Q: What does HSE06@PBE give for ordered MgSn0.5Ge0.5O3 in R3?
A: The computed energy band gap is 4.67 eV.

Q: What does vdW-DF-C09 give for intermetallic PdAuSn8 in C222 (uniaxial [010] strain of +1.6%) (remark: doubtful)?
A: The density of states within about 0.2 eV of the Fermi energy is 0.421 states/eV per atom.

Task: estimate the LDA result for CdHgSSe in P3m1 (+1% biaxial strain in the (0001) plane).
Answer: strain-induced change in total energy 1.422 meV per atom and mean biaxial stress (tension positive) 0.896 GPa

Q: What does rev-vdW-DF2 give for manganese selenophosphate in R-3?
A: The a-axis lattice constant is 6.342 Å, the lattice constant c is 19.72 Å, the crystallographic density Dx is 4.681 g/cm³, the average nearest-neighbor distance is 2.319 Å, the smallest first-neighbour distance of phosphorus is 2.227 Å and the longest P bond length in the first coordination shell is 2.236 Å.
As measured, it has a = 6.38 Å.

Q: What does LAK give for intermetallic NiFe in Fmmm (remark: doubtful: it includes the strain energy of another functional's geometry)?
A: The energy relative to the Pmmn ordering is -10.80 meV per atom.

Q: What does PBEsol give for NaLaZr2O6 (sodium lanthanum zirconium oxide) in P4/mmm?
A: The elastic constant C33 is 340.0 GPa, the elastic constant C44 is 55.69 GPa, the ν (Hill average) is 0.300, the polycrystalline P-wave velocity is 7.132 km/s, the aggregate shear-wave velocity VS is 3.813 km/s and the θD from elastic constants is 529.4 K.

Task: estimate the PET-MAD-S 1.6 (machine-learned potential) result for TaNbO5 (tantalum niobium oxide) in Pmn21 (+0.8% (001) biaxial strain).
Answer: V/N 14.0 Å³/atom

Q: What does r2SCAN give for RhAl in P-6m2?
A: The density of states within about 0.2 eV of the Fermi energy is 0.663 states/eV per atom and the mean carrier speed at the Fermi energy is 5.354 10⁵ m/s.

Q: What does PBE+D3(BJ) give for MgZn2O3 (magnesium zinc oxide) in I-4m2 (+1% (100) biaxial strain)?
A: The computed Eg^dir is 1.439 eV.
Experimentally, MgZn2O3 (alloy, P63mc) has a band gap of 3.99 eV (film, optical transmission).

Q: What does PBEsol give for intermetallic IrNi3Cu2Al4 in P3m1?
A: The V/N is 13.5 Å³/atom.

Task: estimate the B3LYP result for strontium titanium trioxide in Amm2 ([001] axis strained by +3%, remaining dimensions unchanged).
Answer: computed Eg^dir 4.678 eV
When unstrained SrTiO3 (Pm-3m) is measured, the smallest direct gap is 3.74 eV (photoelectrolysis quantum efficiency).

Q: What does PBE give for ordered Mg0.5Zn0.5In2O4 in F-43m?
A: The V/N is 13.2 Å³/atom.

Q: What does RPBE give for KTlCl2 in P-3m1?
A: The elastic constant C13 is 9.61 GPa, the elastic constant C33 is 31.64 GPa, the elastic constant C44 is 6.82 GPa, the ν (Hill average) is 0.310, the polycrystalline P-wave velocity is 2.606 km/s and the aggregate shear-wave velocity VS is 1.368 km/s.

Q: What does r2SCAN give for GeSi3O8 in P-4 (+1.5% biaxial strain in the (001) plane)?
A: The a-axis lattice constant is 5.014 Å, the lattice constant c is 7.371 Å, the crystallographic density Dx is 2.552 g/cm³, the average nearest-neighbor distance is 1.627 Å, the smallest first-neighbour distance of oxygen is 1.618 Å and the longest O bond length in the first coordination shell is 1.731 Å.

Task: estimate the PBE result for ordered Ga0.75Al0.25P in Cm (+3% (001) biaxial strain).
Answer: a-axis lattice constant 14.89 Å, unit-cell edge length b 4.003 Å, lattice constant c 6.685 Å, crystallographic density Dx 3.439 g/cm³, average nearest-neighbor distance 2.399 Å and smallest first-neighbour distance of phosphorus 2.378 Å

Q: What does LAK give for ordered W0.5Mo0.5GeSi in Cmmm?
A: The computed energy band gap is 0.00 eV.

Q: What does PBE give for intermetallic PtPdFe2 in P4mm?
A: The V/N is 13.9 Å³/atom.

Q: What does LDA give for ordered CsPbCl1.5Br1.5 in Cm (-0.8% (100) biaxial strain)?
A: The CBM effective mass is 0.33 m0.

Task: estimate the GFN1-xTB (tight binding) result for a 2D sheet of niobium(IV) sulfide.
Answer: density of states within about 0.2 eV of the Fermi energy 1.477 states/eV per atom

Task: estimate the PBEsol result for Y2In2AlN5 (yttrium indium aluminum nitride) in R-3m (+1% (0001) biaxial strain).
Answer: a-axis lattice constant 3.335 Å, lattice constant c 39.18 Å, crystallographic density Dx 6.660 g/cm³, average nearest-neighbor distance 2.309 Å, smallest first-neighbour distance of nitrogen 2.220 Å and longest N bond length in the first coordination shell 2.377 Å

Task: estimate the LDA result for CsRbSnF6 (cesium rubidium tin fluoride) in P-3m1 (P-3m1 configuration, 100% heteroatomic pairs).
Answer: CBM effective mass 0.61 m0

Task: estimate the PBEsol result for Mg2CdO3 (magnesium cadmium oxide) in Immm.
Answer: a-axis lattice constant 3.086 Å, unit-cell edge length b 4.447 Å, lattice constant c 9.378 Å, crystallographic density Dx 5.394 g/cm³, average nearest-neighbor distance 2.115 Å and smallest first-neighbour distance of cadmium 2.224 Å

Q: What does PBE give for Cd7S2Se5 in Immm (Immm configuration, 48% heteroatomic pairs)?
A: The E_form is -0.48 eV atom⁻¹.

Task: estimate the PBE result for barium diazenide in I4/mmm (remark: without LO-TO splitting).
Answer: top zone-centre optical mode 1489 cm⁻¹